DFT results

## ZrWSi (#189)
r2SCAN meta-GGA results
formation energy per atom: -0.55 eV per atom

## BaSrHfZrO$_{6}$ (#129)
r2SCAN+D3(BJ)-ATM results
formation energy per atom: -3.64 eV per atom

## InTaO$_{4}$ (#115)
DFT (PBEsol) results
formation energy per atom: -2.33 eV per atom

## Pb2SSe (R-3m), started as Cm
r2SCAN meta-GGA results
formation energy per atom: -0.68 eV per atom

## NaCdC$_{12}$ (#191)
DFT (PBEsol) results
formation energy per atom: 0.06 eV per atom

## HfWMo2N4 (C2/m)
AM05 results
remark: doubtful: it includes the strain energy of another functional's geometry
formation energy per atom: -0.90 eV per atom

## CuBiSCl$_{2}$ (#63)
MACE-MPA-0+D3(BJ) (machine-learned potential) results
formation energy per atom: -0.76 eV per atom

## La$_{5}$Pb$_{3}$ (#193)
RPBE results
remark: doubtful: it includes the strain energy of another functional's geometry
formation energy per atom: -0.54 eV per atom
experiment: formation enthalpy = -577 kJ/mol (300 K, direct isoperibol calorimetry)

## SmMnB$_{3}$Si (#55)
DFT (PBE) results
formation energy per atom: -0.39 eV per atom

## KLi$_{6}$Sc (#166)
PET-OMat-S (machine-learned potential) results
formation energy per atom: 0.18 eV per atom

## CeLaCo$_{2}$Si$_{2}$ (#99)
PET-OMat-S (machine-learned potential) results
formation energy per atom: -0.66 eV per atom

## Ga$_{2}$Al$_{2}$P$_{3}$Sb (#6)
DFT-LDA results
formation energy per atom: -0.41 eV per atom